compound & symmetry & system & measured & method & remark & result \\
\hline
Ir2Co5Ni & C2/m, No. 12 & - & - & MACE-MPA-0 (machine-learned potential) & without LO-TO splitting & highest Γ-point phonon frequency 236 cm-1 \\
InAlP2 & R3m & -1.2% uniaxial strain along [11-20] & - & DFT-LDA & - & atomic volume 22.2 Å³ per atom \\
InGaS2 & - & sheet & - & HSE06@PBE & doubtful & electron affinity (EA) 3.76 eV \\
NbTi3Si2Ge2 & Pm, No. 6 & under biaxial strain of +1.5% in the (001) plane & - & DFT (PBE) & - & DOS at E_F 0.648 states/eV per atom; strain energy per atom 3.366 meV/atom; average in-plane normal stress (+ tensile, − compressive) 2.224 GPa \\
Ga5AlN5As & Cm & - & - & SevenNet-l3i5 (machine-learned potential) & - & B_0 132 GPa \\
HfZr2SiO8 & Pmm2, No. 25 & at the lattice parameters of HfZr2TiO8 & - & DFT (PBEsol) & - & computed minimum direct energy gap 1.467 eV \\
HfZr3O8 & I4/mmm, No. 139 & - & - & MACE-MPA-0 (machine-learned potential) & - & formation energy -3.50 eV atom⁻¹ \\
W2MoO9 & P4/mmm, No. 123 & at p = 5 GPa & - & DFT (PBE) & - & relative change in volume ΔV/V_0 -2.105 % \\
LaNd3Cr4O12 & Pm, No. 6 & - & - & PBE+U & - & formation energy -3.16 eV atom⁻¹ \\
Pt3Zn3SnSb & Pmm2, No. 25 & - & - & DFT (PBEsol) & - & formation energy -0.20 eV atom⁻¹ \\
Nb2S3Se & P-6m2 & P-6m2 order with 15% unlike pairs & - & DFT-LDA & - & computed band gap E_g 0.00 eV \\
BaAlSiH & P3m1, No. 156 & under biaxial strain of -0.5% in the (0001) plane & - & revPBE & - & average electron effective mass 0.29 m_0 \\
MgCd5S3Se3 & P3m1 & - & - & r2SCAN meta-GGA & - & average electron effective mass 0.14 m_0 \\
Ir2P & Fm-3m & - & volume 14.19 Å³/atom (diffraction) & MACE-MPA-0 (machine-learned potential) & - & atomic volume 14.2 Å³ per atom \\
Mg3Zn2CdS3Se3 & P31m, No. 157 & ε = +2.4% along [0001], all other strain components zero & - & PBEsol+U & - & computed minimum direct energy gap 1.779 eV \\
YSiGeNbS8 & I-4m2 & -3% biaxial strain in the (001) plane & - & DFT-LDA & - & unit-cell parameter a 8.006 Å; lattice constant c 7.528 Å; theoretical density 3.710 g cm⁻³; nearest-neighbor distance averaged over all atoms 2.218 Å; shortest bond length from Nb to its first coordination sphere 2.474 Å; longest Nb bond length in the first coordination shell 2.609 Å \\
Ga2SeS & - & sheet & - & PBE+D3(BJ) & doubtful & electron affinity (EA) 3.98 eV \\
Hf4AgZnAl6 & C2/m, No. 12 & - & - & DFT (PBEsol) & - & shortest bond length from Hf to its first coordination sphere 3.034 Å; longest Hf bond length in the first coordination shell 3.294 Å \\
SiSn & P-3m1, No. 164 & - & - & DFT (PBE) & - & density of electronic states g(E) within roughly 0.4 eV on either side of the Fermi level 0.160 states/eV per atom \\
NaAsF6 & Fm-3m & - & - & DFT (PBEsol) & doubtful & computed band gap E_g 5.34 eV \\
In2Ga2AlAs5 & R3m, No. 160 & R3m ordering, 14% unlike pairs & - & DFT (PBEsol) & - & atomic volume 24.9 Å³ per atom \\
Ta5TiC6 & Cmmm, No. 65 & uniaxially strained by -0.75% along [100] & - & DFT (PBEsol) & - & strain energy per atom 1.377 meV/atom; tension-positive uniaxial stress -5.235 GPa \\
Zn5S4Se & R3m & +1% uniaxial strain along [0001] & - & DFT (PBEsol) & - & computed minimum direct energy gap 1.485 eV \\
HfTi2N3 & P-3m1, No. 164 & - & - & DFT (PBEsol) & - & atomic volume 10.0 Å³ per atom \\